Calculated properties

DFT (r2SCAN) gives ordered SnS₀.₇₅Te₀.₂₅ [Amm2] a volume of 27 Å3/atom.

DFT (PBEsol) predicts that Au₃Pt₂ [R-3m] (at a pressure of 8 GPa) has a volume of 16 Å3/atom.

DFT (PBEsol) predicts that AuCeGe [P6₃mc] (-1.6% isotropic strain within the (11-20) plane) has a volume of 21 Å3/atom. Experiment gives unstrained AuCeGe (P63mc) a volume of 22.79 Å³/atom (diffraction).

DFT (r2SCAN) gives MoBr3 [Pm-3m] (remark: not the ground state; doubtful: the run may have ended in a false, metastable or unconverged electronic or spin state) a volume of 33 Å3/atom. When MoBr3 (Pmmn) is measured, the volume is 28.70 Å³/atom (298 K, diffraction).

hybrid DFT (HSE06) gives BiCl₆MgRb [P312] (at a pressure of 4.5 GPa) a volume of 27 Å3/atom.

DFT (PBEsol) predicts that Sc2TiNbGe2 [P-4m2] (-1.5% biaxial strain in the (001) plane) has a volume of 18 Å3/atom.

SOGGA11 gives GaIn₄P₄Sb [R3m] a volume of 27 Å3/atom.

rVV10 predicts that C₆H₁₀S₂ [P2₁/c] (-1.5% isotropic strain within the (001) plane) has a volume of 10 Å3/atom.

DFT (r2SCAN) predicts that Ge₃Ru₄Ti [I4/mmm] has a volume of 14 Å3/atom.

rVV10 gives C₈H₄Cl₂N₂ [C2/c] (at a pressure of 2 GPa) a volume of 11 Å3/atom. Experimentally, C8H4Cl2N2 (C2/c) at ambient pressure has a volume of 12.25 Å³/atom (120 K, diffraction).

SevenNet-0 (machine-learned potential) predicts that N₉OSi₅Y₃ [Pbcm] has a volume of 12 Å3/atom. When it is measured, the volume is 11.82 Å³/atom (150 K, diffraction).

MACE-MPA-0 (machine-learned potential) predicts that Fe₃Ti [Pm-3m] has a volume of 12 Å3/atom.

DFT (r2SCAN) predicts that CaB6 [Pm-3m] has a volume of 10 Å3/atom. Experiment gives it a volume of 10.17 Å³/atom (diffraction).

SCAN+rVV10 gives Cl₆NaRb₂Sm [Fm-3m] a volume of 30 Å3/atom.

DFT (r2SCAN) gives Ag₂LiSbTe₄ [I-42m] a volume of 33 Å3/atom.

HSE12s predicts that MgCuSTe [P4/mmm] has a volume of 20 Å3/atom.

PET-OMat-S (machine-learned potential) predicts that Mo₃N₅Nb₂ [P-6m2] has a volume of 11 Å3/atom.

EAM (force field) gives Co₃Cu₃Pt [R3m] a volume of 12 Å3/atom.

GAM predicts that Fe₆GaGe [P4/mmm] has a volume of 12 Å3/atom.

rev-vdW-DF2 predicts that KOsOBr4 [C2/m] has a volume of 25 Å3/atom.

hybrid DFT (HSE06) gives CrPt12Zn3 [P4/mmm] (-1% biaxial strain in the (001) plane) a volume of 15 Å3/atom.

DFT (PBEsol) gives N₂NiSn [I-42d] a volume of 13 Å3/atom.

hybrid DFT (HSE06) predicts that Mn2Fe3Zn4 [P-3m1] (at 12 GPa) has a volume of 13 Å3/atom.

DFT (r2SCAN) predicts that Ba₂GeSe₄ [P2₁/m] (+3% isotropic strain within the (100) plane) has a volume of 32 Å3/atom. In the lab, unstrained Ba2GeSe4 (P21/m) shows a volume of 30.72 Å³/atom (diffraction).

DFT (r2SCAN) gives Ba2Ag4Sn3P [P-4m2] a volume of 26 Å3/atom.

DFT (PBEsol) gives CuP₂U [I4/mmm] (+4.5% isotropic strain within the (001) plane) a volume of 16 Å3/atom.

PET-OMAD-S (machine-learned potential) gives germanium dioxide (GeO₂) [P2₁] a volume of 16 Å3/atom. Experimentally, GeO2 (P42/mnm) has a volume of 9.26 Å³/atom (diffraction).

PET-OMat-S (machine-learned potential) gives HfNZr₂ [Cmc2₁] a volume of 18 Å3/atom.

DFT (PBEsol) predicts that AlTi₂ [Cmcm] has a volume of 16 Å3/atom.

PET-OMAD-S (machine-learned potential) predicts that AuMg₃Rh₄ [I4₁/amd] has a volume of 15 Å3/atom.

rVV10 predicts that Br [C2/m] has a volume of 32 Å3/atom. In experiments on Br (Cmce), the volume is 32.99 Å³/atom (170 K, diffraction).

hybrid DFT (HSE06) gives B₂BiO₇SbSr [R3] a volume of 13 Å3/atom.